Calculated properties

TiCo [Pm3̄m] was studied in PET-OMat-S (machine-learned potential), where its atomic volume equals 13.3 Å³ per atom.

melonite (nickel ditelluride) was studied in DFT (PBEsol), where its atomic volume equals 21.8 Å³ per atom. When it is measured, the volume is 22.94 Å³/atom (diffraction).

PrTiO3 [R-3c] was studied in DFT (PBE), where its atomic volume equals 12.2 Å³ per atom.

α-alane (AlH₃) was studied in PET-MAD-S 1.6 (machine-learned potential), where its atomic volume equals 8.5 Å³ per atom. In experiments on AlH3 (Pnnm), the volume is 9.52 Å³/atom (293 K, diffraction).

Within r2SCAN meta-GGA, NaBiS2 [R-3m] is found to have an atomic volume of 23.9 Å³ per atom.

Within DFT-LDA, Pb₄SnSe₅ [I4/mmm] is found to have an atomic volume of 27.1 Å³ per atom.

hexagonal diamond silicon was studied in DFT (PBEsol), where its atomic volume equals 20.0 Å³ per atom. Experiment gives Si (Fd-3m) a volume of 20.02 Å³/atom (298 K, diffraction).

Within PET-OMat-S (machine-learned potential), Fe₃Cu [Pm3̄m] is found to have an atomic volume of 11.7 Å³ per atom.

Hf₃SnO₈ [C2/m] was studied in DFT (PBE), where its atomic volume equals 12.7 Å³ per atom.

ordered TiPtGe₀.₅Si₀.₅ [R3m] was studied in DFT (PBEsol), where its atomic volume equals 16.9 Å³ per atom.

HgSbTe2 [P-6m2] was studied in MACE-MPA-0 (machine-learned potential), where its atomic volume equals 38.3 Å³ per atom.

Within DFT (PBE), luzonite-type In₀.₂₅Ga₀.₇₅N is found to have an atomic volume of 12.7 Å³ per atom.

trirutile-type magnesium tantalate was studied in DFT (PBEsol), where its atomic volume equals 11.3 Å³ per atom. When it is measured, the volume is 11.38 Å³/atom (diffraction).

Ca3BN3 [P4/mmm] was studied in PET-OMat-S (machine-learned potential), where its atomic volume equals 14.8 Å³ per atom. When Ca3BN3 (P4/mmm) is measured, the volume is 14.78 Å³/atom (diffraction).

Within DFT (PBE), rhombohedral BTO is found to have an atomic volume of 13.5 Å³ per atom. In the lab, it shows a volume of 12.83 Å³/atom (diffraction).

Within MACE-MPA-0 (machine-learned potential), Y2ScAl5N8 [P1] is found to have an atomic volume of 11.6 Å³ per atom.

Within DFT (PBEsol), Zr3TiO8 [I-42m] is found to have an atomic volume of 10.9 Å³ per atom.

RbMnBr3 [P63/mmc] was studied in PET-OMat-S (machine-learned potential), where its atomic volume equals 33.3 Å³ per atom. Experiment gives it a volume of 31.55 Å³/atom (diffraction).

ordered Al₀.₈₇₅Ga₀.₁₂₅ [Fm3̄m] was studied in DFT (PBE), where its atomic volume equals 16.7 Å³ per atom.

CoNi2Fe [P4/mmm] was studied in DFT (PBE), where its atomic volume equals 11.1 Å³ per atom.

ordered In₀.₅Ga₀.₅Sb [Cm] was studied in MACE-MPA-0 (machine-learned potential), where its atomic volume equals 26.5 Å³ per atom.

body-centered tetragonal indium was studied in RPBE, where its atomic volume equals 28.2 Å³ per atom. As measured, it has a volume of 26.14 Å³/atom (diffraction).

Within PET-OMat-S (machine-learned potential), Ge₃C [P6̄m2] is found to have an atomic volume of 18.1 Å³ per atom.

NaFeAs (sodium iron arsenide) [P4/nmm] was studied in DFT (PBEsol), where its atomic volume equals 17.1 Å³ per atom.

Na2S [Pnma] was studied in MACE-MPA-0+D3(BJ) (machine-learned potential), where its atomic volume equals 20.4 Å³ per atom. As measured, Na2S (Fm-3m) has a volume of 23.39 Å³/atom (diffraction).

Within r2SCAN meta-GGA, NaLiTaNbO6 [R3] is found to have an atomic volume of 12.0 Å³ per atom.

Within DFT (PBEsol), SnGeS3Se [P1] is found to have an atomic volume of 26.4 Å³ per atom.

Within DFT (PBE), ordered Ga₀.₇₅Al₀.₂₅As [Cm] is found to have an atomic volume of 23.9 Å³ per atom.

Within DFT (PBEsol), GaYAlN₃ [C2/m] is found to have an atomic volume of 10.7 Å³ per atom.

CsTiI3 [Pm-3m] was studied in SevenNet-l3i5 (machine-learned potential), where its atomic volume equals 39.8 Å³ per atom.

Within PET-OMat-S (machine-learned potential), AlTaCSi [R3m] is found to have an atomic volume of 13.4 Å³ per atom.

YSc2InN4 [R3m] was studied in PET-OMAD-S+D3(BJ) (machine-learned potential), where its atomic volume equals 12.0 Å³ per atom.